Calculations on neutral V_Co (site 1 of 2) in Co₆MoTi (P6̄m2) (24-atom cell, from the pure elements) with r²SCAN+rVV10 yield an energy of formation of 2.0 eV. Calculations on neutral V_La in AlFeLa₂O₆ (R3̄) (40-atom cell) with DFT (PBEsol) yield a total magnetic moment per cell of 16.98 μB and a maximum atom-resolved spin moment of 3.560 μB. Calculations on the AlInN₂ (112̄0) surface (P3m1) (8.3 Å film) with DFT (PBEsol) yield a calculated energy band gap of 1.0 eV. Experimentally, Al0.5In0.5N (alloy, wurtzite, P63mc) has an optical gap of 2.56 eV (film, sputtered on sapphire, degenerate n-type 10^20-10^21 cm-3, Burstein-Moss shifted). Calculations on the Hg₃S₂Se (100) surface (I4̄m2) (8.4 Å film) with DFT (PBE) (remark: doubtful: it includes the strain energy of another functional's geometry) yield a specific surface energy of 0.2 J/m². Calculations on Sn₃S₂Se₄ (Cm) with PBE+D3(BJ) yield a CBM effective mass of 0.29 m_0. Calculations on a sheet of orthorhombic germanium monoselenide (3 layers) with hybrid DFT (HSE06) yield a VBM depth below vacuum of 4.9 eV. Experiment gives GeSe (orthorhombic (GeS-type, Pnma)) an ionisation energy of 5.47 eV (photoemission). With r²SCAN+D3(BJ), we obtain for a sheet of TiZrHf₂S₈ (P2/m) (1 layer) a CBM effective mass of 0.59 m_0. With HSE06@PBE, we obtain for a sheet of 4H-tin(IV) sulfide (P6₃mc) (3 layers) a calculated energy band gap of 2.1 eV. Experimentally, bulk SnS2 (4-layer polytype, P63mc) has a band gap of 2.22 eV (optical absorption).